Compound	Space group	Case	Theory	Average volume per atom [Å3/atom]	observed
cubic Co	Fm-3m	-	r²SCAN+rVV10	10.7	volume = 11.13 Å³/atom (diffraction)
trigonal Sc3YIn2Ga3Sb9	P31m	-	DFT-PBEsol	25.5	-
hexagonal KCo2In9	P6/mmm	pressure: 1 GPa	DFT-PBE	23.9	KCo2In9 (P6/mmm) at ambient pressure: volume = 23.63 Å³/atom (293 K, diffraction)
tetragonal KNi2Se2	I4/mmm	under biaxial strain of +1.6% in the (001) plane	PET-OMat-S (machine-learned potential)	20.6	unstrained KNi2Se2 (I4/mmm): volume = 20.49 Å³/atom (300 K, diffraction)